DFT results

Crystal & Space group & Case & lab value & Method & Remark & Result \\
\hline
Zr2V3Cr & R-3m & - & - & MACE-MPA-0 (machine-learned potential) & doubtful: it relaxed to a cell whose proportions differ from the given one's by over 8% & bulk modulus 135 GPa \\
Sr2TeBr2 & #166 & - & - & rev-vdW-DF2 & without LO-TO splitting & top optical phonon 158 cm-1 \\
Ca2AgSb & #225 & - & - & GGA-PBEsol & - & longitudinal speed of sound in a polycrystal 4.069 km/s; transverse speed of sound in a polycrystal 2.356 km/s; elastic Debye temperature 264.1 K \\
EuGe2-type barium silicide & - & at 2 gigapascals & BaSi2 (P-3m1) at ambient pressure: volume = 25.20 Å³/atom (diffraction) & GGA-PBEsol & - & volume 23.6 Å³/atom \\
SnSi4C5 & #119 & - & - & GGA-PBEsol & - & elastic constant C33 339.1 GPa; elastic constant C44 193.1 GPa; Poisson's ratio (Hill average) 0.194; Vickers hardness (empirical estimate) 23.39 GPa; longitudinal speed of sound in a polycrystal 9.777 km/s; transverse speed of sound in a polycrystal 6.026 km/s \\
GeS & R-3m & - & - & r2SCAN+rVV10 & without LO-TO splitting & top optical phonon 347 cm-1 \\
Pb2Zn3S2Se3 & #160 & - & - & GGA-PBEsol & - & energy of formation -0.51 eV/atom \\
K2Cd2SnTe4 & #12 & - & - & GGA-PBEsol & - & theoretical band gap 0.81 eV \\